| compound | space group | case | functional | remark | result | lab value |
|---|---|---|---|---|---|---|
| rhombohedral Sc2InAlO6 | R3 | - | SevenNet-0 (machine-learned potential) | - | formation energy -2.9 eV/atom | - |
| tetragonal ordered Ga0.5Al0.5Sb | P-4m2 | - | DFT (r2SCAN) | without LO-TO splitting | highest zone-center phonon 331 cm-1 | - |
| Ca2NiWO6 | Fm-3m | - | DFT (PBEsol) | - | volume 12 Å³/atom | Ca2NiWO6 (P21/c): volume 11.50 Å³/atom (diffraction) |
| monoclinic Sc2AlN3 | C2/m | - | DFT (r2SCAN) | doubtful: it includes the strain energy of another functional's geometry | formation energy -1.9 eV/atom | - |
| hexagonal La7Ir3 | P63mc | - | DFT (r2SCAN) | - | volume 30 Å³/atom | - |
| Hf3SnO8 | P-4m2 | at 12 GPa | GW (G0W0@PBE) | - | calculated smallest direct gap 4.171 eV | - |
| tetragonal ordered Sn0.5Ge0.25Si0.25 | P-4m2 | - | MACE-MPA-0 (machine-learned potential) | - | shear modulus (Hill average) 23.58 GPa; Young's modulus (Hill average) 62.81 GPa; elastic constant C11 97.89 GPa; elastic constant C12 38.21 GPa; elastic constant C13 51.07 GPa; elastic constant C33 83.29 GPa | - |
| cubic ordered Zn0.75Cd0.25F2 | Pm-3m | - | PET-MAD-S 1.6 (machine-learned potential) | - | volume 11 Å³/atom | - |